First-principles data

When BiRbCs₂F₆ (P2₁/c, No. 14) is calculated with r²SCAN, the volume is 23.3 Å³/atom. When BiRbCs2F6 (Fm-3m) is measured, the volume is 22.96 Å³/atom (diffraction).

When TaS2I2 (C2/m) is calculated with HSE06+D3, the volume is 26.8 Å³/atom.

When Au6In3Pb (P-3m1) is calculated with r²SCAN+rVV10, the volume is 21.6 Å³/atom.

We ran r²SCAN on cotunnite-type SrH₂ and found that its volume is 14.8 Å³/atom. In the lab, it shows a volume of 14.93 Å³/atom (293 K, diffraction).

We ran r²SCAN on EuO (Fm-3m) and found that its volume is 16.1 Å³/atom. Experiment gives EuO (Fm-3m) a volume of 17.01 Å³/atom (diffraction).

We ran r²SCAN+rVV10 on KTaB₂O₆ (R-3, No. 148) and found that its volume is 12.2 Å³/atom.

We ran r²SCAN on Ag₂CoZr₂ (I4/mmm, No. 139) and found that its volume is 18.0 Å³/atom.

We ran r²SCAN on NaKSO₄ (P3m1, No. 156) and found that its volume is 13.8 Å³/atom. Measurements on NaKSO4 (P3m1) find a volume of 13.96 Å³/atom (diffraction).

When ReNbO₆ (C2, No. 5) is calculated with r²SCAN+rVV10, the volume is 13.4 Å³/atom.

We ran r²SCAN on Be₂Pt₃La (P6/mmm, No. 191) and found that its volume is 15.6 Å³/atom.

When LiClO₃ (R-3, No. 148) is calculated with rev-vdW-DF2, the volume is 11.8 Å³/atom.

When NdTlTe₄ (P4/nbm, No. 125) is calculated with r²SCAN+rVV10, the volume is 34.0 Å³/atom.

We ran r²SCAN on ThRu2As2 (I4/mmm) and found that its volume is 18.1 Å³/atom.

When AlCdI₄ (P-1, No. 2) is calculated with HSE06+D3, the volume is 36.9 Å³/atom.

When Sc₂PoO₂ (I4/mmm, No. 139) is calculated with r²SCAN+rVV10, the volume is 16.7 Å³/atom.

We ran HSE on ScYO₂Te (Cmcm, No. 63) and found that its volume is 17.7 Å³/atom.